Simulation summary

crystal; symmetry; system; functional; remark; result; measured
AlN; P63/mmc, No. 194; uniaxial [11-20] strain of -0.75%; PBEsol+D3; without LO-TO splitting; highest phonon wavenumber at q = 0 (without LO–TO splitting) 798 1/cm; AlN (F-43m): highest zone-centre phonon 646 cm⁻¹ (film, infrared spectroscopic ellipsometry)
Ti3Ag; Pm-3m; -2% biaxial strain in the (001) plane; PBEsol; doubtful: differences from other cells or methods may come from unequal k-meshes, smearings or other settings; maximum atom-resolved spin moment 0.001 μ_B; -
BaLaGaO4; I4mm, No. 107; +3% axial strain along [001] at fixed cross-section; HSE06@PBE; -; calculated lowest direct band-gap energy E_dir 4.393 eV; -
MnCoPt6; P4mm, No. 99; uniaxial [100] strain of +0.5%; PBEsol; -; volume per atom 14.3 Å³/atom; -
V2AlC MAX phase; -; -; PBEsol; -; N(E) within ~0.2 eV of EF 0.552 states/eV per atom; -
AlB2N3; P63/mmc; -; SevenNet-l3i5+D3(BJ) (machine-learned potential); -; volume per atom 11.4 Å³/atom; -
TiNb2MoCo8; P-4m2, No. 115; (100) biaxial strain, ε∥ = +2%, ε⊥ = 0; PBE; -; magnetic moment 0.45 μB per atom; -
Pb2ZrHfO6; Fm-3m, No. 225; -; r2SCAN; -; electron effective mass m* 0.29 m_e; -
ordered InTe0.5Se0.5; R3m, No. 160; -; PET-OMat-S+D3(BJ) (machine-learned potential); -; "arithmetic mean of the Voigt and Reuss shear moduli 12.75 GPa; E_VRH 32.96 GPa; elastic modulus C11 55.39 GPa; elastic modulus C12 19.99 GPa; elastic modulus C13 14.45 GPa; elastic modulus C33 36.25 GPa"; -
Sb; P63/mmc, No. 194; -; r2SCAN+D4; doubtful; "N(E) within ~0.4 eV of EF 0.449 states/eV per atom; ΔE relative to Pm-3m 127.1 meV per atom"; -
Fe3Ni2; Fmmm, No. 69; under biaxial strain of +1% in the (001) plane; rSCAN; -; calculated bandgap energy 0.00 eV; -
Mg2GeSiO6; R3; -; LDA; doubtful: it includes the strain energy of another functional's geometry; formation energy from the elements -2.86 eV atom⁻¹; -
ordered Ge0.5Si0.5O2; Cmmm, No. 65; (001) biaxial strain, ε∥ = +2%, ε⊥ = 0; SCAN; -; calculated lowest direct band-gap energy E_dir 3.127 eV; -
CsRbSnFI5; Imm2, No. 44; -; PET-MAD-S 1.6 (machine-learned potential); -; formation energy from the elements -1.46 eV atom⁻¹; -
BiRuO3; R3c, No. 161; -; PBE; -; volume per atom 12.3 Å³/atom; -
K3NaCr2O8; P-3m1; +3% uniaxial strain along [0001]; SevenNet-0 (machine-learned potential); -; volume per atom 17.1 Å³/atom; unstrained K3NaCr2O8 (P-3m1): volume 15.96 Å³/atom (diffraction)